- orthorhombic HfPtSi(010) (Pnma, no. 62), 3.9 Å thick layer: PBEsol vacuum work function 4.52 eV
- ReCoB, (100) film, about 8 Å thick, with Pt for the outermost Co: LDA near-Fermi-level density of states (DOS, window half-width ≈ 0.2 eV) 0.700 states/eV per atom
- CdZrN2 (R-3m), S substituting for N, 1 in 14: LDA (remark: doubtful: it includes the strain energy of another functional's geometry) energy of substitution 0.90 eV
- orthorhombic CoNiGeSi(010) (Pmc2_1, no. 26), 5.9 Å thick layer: PBEsol vacuum work function 4.38 eV
- cubic AlN(110) (F-43m, no. 216), 9.2 Å thick layer: PBE+D3(BJ) CBM depth below vacuum 2.77 eV [experimental value: AlN (wurtzite, P63mc): electron affinity = 1.9 eV (298 K)]
- hexagonal-diamond Ge (P63/mmc): PBEsol mean atomic volume 22.9 A^3/atom [experimental value: Ge (Fd-3m): volume = 22.63 Å³/atom (298 K, diffraction)]
- Zr2MoWO10 (Cm): r2SCAN (remark: doubtful: the cell and its end members may not have kept one structure) mixing enthalpy with respect to Pm ZrMoO5 and Pm ZrWO5 1.245 meV per atom
- monoclinic PbBi (P2_1/m, no. 11): PET-OMAD-S (machine-learned potential) (remark: doubtful) ΔHf 0.02 eV atom⁻¹
- O3-type NaFeO2(11-20), 9.2 Å thick layer: PBE (remark: not the ground state) theoretical bandgap energy 0.17 eV
- monoclinic Al6P4SbAs (Cm, no. 8): PBE0@PBE theoretical bandgap energy 2.39 eV
- orthorhombic ordered Hf0.25Zr0.75O2 (Immm, no. 71), neutral vacant O site (Vac_O) (site 1 of 3), 24-atom supercell, referenced to the pure elements: PBE formation enthalpy 6.76 eV
- monoclinic KO3Cl(010), 11.2 Å thick layer: PBE0@PBE theoretical direct band gap 7.766 eV [experimental value: bulk KO3Cl (P21/m): band gap = 8.0 eV (reflection and photoemission yield spectra)]